First-principles data

| compound | space group | case | functional | remark | average volume per atom [Å3/atom] | experiment |
|---|---|---|---|---|---|---|
| FePtNi2 | P2/m | +1.5% biaxial strain in the (010) plane | EAM (force field) | - | 11.8 | - |
| SiGe | R3 | - | GFN1-xTB (tight binding) | - | 21.1 | - |
| BiFeO3 | R3c | -1% biaxial strain in the (0001) plane | PET-OMat-S (machine-learned potential) | not the ground state | 12.8 | unstrained BiFeO3 (R3c): volume = 12.36 Å³/atom (296 K, diffraction) |
| InSc3O6 | Cm | - | PBEsol | - | 12.3 | - |
| Pd₂Ge | Pnma | - | PBEsol | - | 14.9 | - |
| Cu₂SeBr₂ | Pmmm | - | rev-vdW-DF2 | - | 26.1 | - |
| TaTiRu₂ | P4/mmm | ε_biax = +1.5% in the (100) plane | LDA | - | 14.7 | - |
| MgAu₃ | P6₃/mmc | - | PBE+D3(BJ) | - | 17.2 | MgAu3 (Cmcm): volume = 16.92 Å³/atom (diffraction) |
| InB₃As₄ | P4̄3m | - | LDA | - | 16.9 | - |
| Ta₅W₂C₇ | R3̄m | uniaxial strain ∥ [11̄00]: +1% | PBE | - | 11.0 | - |
| Au₂CuGe₃ | P3̄m1 | ε_biax = +0.75% in the (0001) plane | PBE | - | 18.9 | - |
| CoNi3SiGe3 | Pm | - | MACE-MPA-0 (machine-learned potential) | - | 13.1 | - |
| PdNi3Al4 | P4/mmm | - | SevenNet-0 (machine-learned potential) | - | 12.7 | - |
| TiSiO4 | P2 | -1.5% uniaxial strain along [001] | rigid-ion Morse (force field) | - | 15.4 | - |
| breithauptite (NiSb) | - | P63/mmc starting geometry | MACE-MPA-0 (machine-learned potential) | - | 17.7 | volume = 17.22 Å³/atom (diffraction) |
| TaNb₃N₄ | Pm | - | PET-OMat-S (machine-learned potential) | - | 13.3 | - |
| Au₂In | P6₃/mmc | - | PW91 | - | 19.6 | - |
| WSe₃ | P4/ncc | ε_biax = -1% in the (001) plane | PBE+D3(BJ) | - | 27.8 | - |
| Mo₄SeTe₇ | Pm | ε_biax = -1.5% in the (001) plane | rev-vdW-DF2 | - | 24.2 | - |
| Ta₄Mo₂RuCo | R3̄m | ε_biax = -2% in the (0001) plane | PBEsol | - | 15.2 | - |
| Na₂ZnSnO₄ | P1̄ | - | PBEsol | - | 11.5 | - |
| In₄GaAlP₆ | Pm | - | PBE | - | 24.4 | - |
| HFeS2 | Cmcm | - | PBEsol | - | 13.3 | - |
| α-Ga₂O₃ | R3̄c | ε_biax = -1.2% in the (0001) plane | GFN1-xTB (tight binding) | - | 10.3 | unstrained Ga2O3 (C2/m): volume = 10.44 Å³/atom (273 K, diffraction) |